Simulation summary

[LDA] trigonal GaBPSb (P3m1), biaxially strained by -1.6% in the (10-10) plane: cell volume per atom = 18.1 A^3/atom
[PET-OMat-S (machine-learned potential)] monoclinic CoNi2Al3 (P2/m): bulk modulus K = 160 GPa
[MACE-MPA-0 (machine-learned potential)] zinc-blende CdO, biaxially strained by -2% in the (110) plane (remark: without LO-TO splitting): highest phonon wavenumber at q = 0 (without LO–TO splitting) = 330 1/cm; vs expt.: unstrained CdO (rocksalt, Fm-3m): highest zone-centre phonon 262 cm⁻¹ (infrared measurements)
[rSCAN] orthorhombic WAg (Pmma): electronic DOS in a window of about ±0.2 eV centered on the Fermi energy = 0.663 states/eV per atom, average band velocity magnitude at E_F = 4.589 10⁵ m/s
[r2SCAN] tetragonal Sr2Ti2P2OF2 (I4/mmm): cell volume per atom = 17.1 A^3/atom
[optB88-vdW] trigonal Se (P3_221), [0001] axis strained uniaxially by -2%: harmonic average of the effective mass of holes over crystal directions = 0.292 m_0, energy difference ΔE with respect to the unstrained lattice = 1.854 meV atom⁻¹, uniaxial tensile stress (negative in compression) = -1.122 GPa; vs expt.: unstrained Se (trigonal, P3121): hole mass 1.4 m_e (density-of-states)
[r2SCAN+D4] alpha-NaOH (Cmcm): formation enthalpy = -1.48 eV per atom; vs expt.: formation enthalpy -425.8 kJ/mol (298 K)
[vdW-DF-cx] tetragonal BTiN2Cl (I-4m2): cell volume per atom = 12.0 A^3/atom
[PET-OMAD-S (machine-learned potential)] monoclinic GeSi3C3Sn (C2): bulk modulus K = 146 GPa
[PET-OMat-S+D3(BJ) (machine-learned potential)] trigonal In2AlSbAs2 (P3m1), biaxially strained by +1.6% in the (0001) plane: wavenumber of the lowest-lying optical phonon at the Brillouin zone centre (negative if imaginary) = 29.83 1/cm
[HSE06@PBE] orthorhombic InGaAlP3 (Imm2), with the lattice vectors of InGaAlAs3: theoretical E_g^dir = 1.577 eV
[vdW-DF2] Sc4S3Se3, sheet: ionization potential = 6.75 eV